## SrMnF6 [No. 149]
HSE results
calculated E_gap: 5.48 eV

## Al5P2AsSb2 [No. 44], at 6 GPa
mBJ results
direction-averaged hole mass mh (harmonic mean): 0.315 m_e

## KBe2BO3F2 [No. 155], started as R32
rSCAN results
remark: doubtful: it includes the strain energy of another functional's geometry
E − E(R-3c): 0.010 meV/atom

## FeCo4Pt6Zn [No. 25]
SevenNet-l3i5 (machine-learned potential) results
lowest zone-centre optic mode frequency (negative when imaginary): -39.29 cm-1

## Na2InBiI6 [R3]
LDA results
remark: doubtful
conduction-band effective mass: 0.59 m_e

## Zr2CuAl [No. 123]
SOGGA results
lowest zone-centre optic mode frequency (negative when imaginary): 125.0 cm-1

## Ti6MoSb2 [No. 189]
r²SCAN results
density of states within about 0.2 eV of the Fermi energy: 0.881 states/eV per atom

## C4H10N12O8 [No. 15], at 3 GPa
HSE06+D3(BJ) results
calculated smallest direct gap: 4.469 eV
direction-averaged hole mass mh (harmonic mean): 1.866 m_e

## Pb3Cd2S5 [No. 12]
N12 results
direction-averaged hole mass mh (harmonic mean): 0.325 m_e

## Ta2Nb7 [No. 12], at 8 GPa
MS-PBEl results
density of states within about 0.2 eV of the Fermi energy: 1.368 states/eV per atom

## BaAu5 [No. 191]
GGA-PBEsol results
density of states within about 0.2 eV of the Fermi energy: 0.419 states/eV per atom

## Pt3S3TeSe2 [No. 8]
PET-OMat-S (machine-learned potential) results
remark: doubtful: it relaxed to a cell whose proportions differ from the given one's by over 8%
mean atomic volume: 22.6 Å^3/atom

## BaCuBiS3 [No. 11]
HSE results
calculated smallest direct gap: 1.892 eV

## Fe5Co2Ni [No. 131]
GGA-PBEsol results
magnetic moment per atom: 2.17 μB/atom

## BaRu2GeP [No. 107]
GGA-PBEsol results
C33: 72.38 GPa
C44: 55.07 GPa
Poisson's ratio from the Hill-averaged bulk and shear moduli: 0.228
polycrystalline P-wave velocity: 4.478 km/s
aggregate shear-wave velocity VS: 2.657 km/s
ΘD (elastic): 324.9 K

## HfTiGe [No. 189], +2% uniaxial strain along [11-20]
r²SCAN results
calculated E_gap: 0.00 eV

## YTiVIr2 [No. 119]
PET-OMAD-S (machine-learned potential) results
mean atomic volume: 18.1 Å^3/atom

## IrGa [No. 62]
PET-MAD-S 1.6 (machine-learned potential) results
mean atomic volume: 14.8 Å^3/atom
measured: IrGa (Pm-3m): volume 13.55 Å³/atom (diffraction)

## MgYAg2 [No. 123]
PET-OMat-S (machine-learned potential) results
G_Hill: 19.74 GPa
VRH Young's modulus: 53.11 GPa
C11: 63.42 GPa
C12: 48.03 GPa
C13: 54.72 GPa
C33: 86.26 GPa

## Cd2Sn3S3Se2 [R-3m]
GGA-PBEsol results
mean atomic volume: 23.2 Å^3/atom

## Al2SeSCl2 [No. 6], -2.4% uniaxial strain along [010]
r²SCAN+D4 results
direction-averaged hole mass mh (harmonic mean): 0.709 m_e
median optical transition energy: 8.123 eV

## V2CrN [No. 194], on the lattice of Ti2CrN
GGA-PBEsol results
magnetic moment per atom: 0.36 μB/atom

## BaPb2Te3 [No. 164], -1% biaxial strain in the (0001) plane
evGW0@PBEsol results
E_onset (α = 10 μm⁻¹): 2.332 eV
spectral reflectance at 589 nm: 40.29 %
refractive index at a wavelength of 589 nm: 4.473
extinction coefficient at 589 nm: 0.100
refractive index at a wavelength of 193 nm: 1.011
extinction coefficient at 193 nm: 1.168

## WPt2S4Se2 [No. 156]
rev-vdW-DF2 results
mean atomic volume: 19.6 Å^3/atom

## ordered Si0.375Ge0.625O2 [No. 1], at 6 GPa
PBEsol+D3 results
calculated E_gap: 3.98 eV

## Rh2CoPb [No. 139]
HSE results
remark: doubtful: it includes the strain energy of another functional's geometry
formation energy: -0.25 eV per atom

## BeHg3S4 [No. 160]
PET-OMAD-S (machine-learned potential) results
bulk modulus K: 61 GPa

## K2NiF4-type C2S
WC results
formation energy: -3.00 eV per atom
measured: Ca2SiO4 (β (larnite), P21/c): formation enthalpy -2255 kJ/mol (298.15 K)

## CaBiAsO6 [No. 149]
SevenNet-0 (machine-learned potential) results
C44: 35.24 GPa
Poisson's ratio from the Hill-averaged bulk and shear moduli: 0.305
polycrystalline P-wave velocity: 5.143 km/s
aggregate shear-wave velocity VS: 2.726 km/s
ΘD (elastic): 379.1 K

## CsNpCuS3 [No. 63]
GGA-PBEsol results
maximum first-shell bond length around sulfur: 2.642 Å

## ordered Ta0.625Nb0.375 [No. 123], -0.75% biaxial strain in the (001) plane
GGA-PBEsol results
remark: doubtful
E_strained − E_unstrained: 1.703 meV/atom

## lithium gallium sulfide (LiGaS2) [No. 38]
GGA-PBEsol results
crystallographic density Dx: 2.926 g/cm³
⟨dNN⟩: 2.267 Å
unit-cell edge length a: 7.745 Å
b-axis length: 7.663 Å
cell length c: 10.77 Å
measured: LiGaS2 (Pna21): density 2.94 g/cm³ (calculated X-ray density)